First-principles data

[BEEF-vdW] AgCo4Ni3 in P3m1, -0.75% biaxial strain in the (0001) plane: net moment = 1.06 μB per atom
[HSE06] rhombohedral Na2Mn3Cl8 in R-3m, rhombohedral, parallel spins: net moment = 1.15 μB per atom
[HSE06] monoclinic Ca2CuF8 in C2/m, monoclinic, under biaxial strain of +3% in the (010) plane: net moment = 0.09 μB per atom
[PBEsol] cubic CrRh3 in Pm-3m, cubic, under biaxial strain of -2% in the (001) plane: net moment = 0.28 μB per atom
[r2SCAN] tetragonal EuCuAs in P4/nmm, tetragonal: net moment = 2.33 μB per atom [expt.: EuCuAs (hexagonal BeZrSi-type, P63/mmc): saturation moment per atom 2.353 μB (single crystal, in a saturating field, 2 K, magnetometry)]
[HSE06+D3(BJ)] orthorhombic TiBrI2 in Ama2, orthorhombic, [010] axis strained uniaxially by +2%: net moment = 0.25 μB per atom
[r2SCAN] tetragonal Fe5IrSi2 in P-4m2, tetragonal: net moment = 1.47 μB per atom
[r2SCAN] Co3Mn2Al2Ni in P-4m2: net moment = 1.13 μB per atom
[rev-vdW-DF2] orthorhombic MnGeO2 in Cmc21, orthorhombic, under biaxial strain of +1% in the (010) plane: net moment = 0.00 μB per atom
[PBEsol] ReNiSn in F-43m, on the lattice of MnNiSn: net moment = 0.72 μB per atom
[r2SCAN] hexagonal CrPdP in P-62m, hexagonal, uud spin arrangement: net moment = 0.34 μB per atom
[MGGAC] Co2NiPd3 in P3m1, on the lattice of Co2NiCu3: net moment = 0.87 μB per atom
[r2SCAN] trigonal FeCoSi in P3m1, trigonal: net moment = 1.00 μB per atom
[PBEsol+SOC] tetragonal UPd5Al2 in I4/mmm, tetragonal: net moment = 0.21 μB per atom
[HISS] tetragonal triiron boride in I-42m, tetragonal: net moment = 1.99 μB per atom
[HSE06] orthorhombic Hf4NbCrN6 in Amm2, orthorhombic: net moment = 0.33 μB per atom
[PBEsol] orthorhombic AgMnTiS4 in Imma, orthorhombic, under biaxial strain of +3% in the (001) plane: net moment = 0.00 μB per atom
[PBEsol] tetragonal YTi2Co3 in P4/mmm, tetragonal, constrained to the YHf2Co3 lattice (remark: doubtful): net moment = 0.27 μB per atom
[CAM-B3LYP] rhombohedral LuNi2TaO6 in R3, rhombohedral: net moment = 0.00 μB per atom
[BEEF-vdW] orthorhombic CrPt in Pmma, orthorhombic, -3% biaxial (001) strain at constant perpendicular cell length: net moment = 0.00 μB per atom
[r2SCAN] CoCu3 in Cmcm, spins 90° spiral: net moment = 0.00 μB per atom
[PBEsol] orthorhombic Ir5RhCo10 in C222, orthorhombic (remark: doubtful): net moment = 0.84 μB per atom
[PBEsol] tetragonal Cs2CrClBr5 in I4mm, tetragonal, under biaxial strain of +2.4% in the (001) plane: net moment = 0.23 μB per atom
[OFR2] cubic trimanganese silicide in Pm-3n, cubic, at a pressure of 2 GPa: net moment = 0.54 μB per atom
[r2SCAN] tetragonal Bi2MnAlO6 in P4/mmm, tetragonal: net moment = 0.39 μB per atom
[LDA] VAg4 in C2/m: net moment = 0.00 μB per atom
[LDA] VNbO4 in P21/m, +6.75% shear strain between [001] and [100]: net moment = 0.31 μB per atom
[rVV10] monoclinic LiVBr4 in P2/m, monoclinic, uud spin arrangement: net moment = 0.11 μB per atom
[r2SCAN+rVV10] AgCo7 in P-6m2: net moment = 1.58 μB per atom
[PBEsol] Fe2IrZn in Cmmm, spins 120° spiral: net moment = 0.00 μB per atom
[TASK] cubic Pb2CuWO6 in Fm-3m, cubic: net moment = 0.10 μB per atom
[r2SCAN] tetragonal MnRu3Ga4 in P4/mmm, tetragonal, constrained to the MnFe3Ga4 lattice: net moment = 0.31 μB per atom